r²SCAN+rVV10 gives monoclinic KCu₃S₂ (C2/m, #12) a lattice constant a of 14.439 Å, a lattice constant b of 3.845 Å, a lattice constant c of 8.159 Å and a cell angle β of 113.00 degrees. When KCu3S2 (C2/m) is measured, a = 14.773, b = 3.946, c = 8.182 Å (single crystal, X-ray diffraction, on the paper's own axes).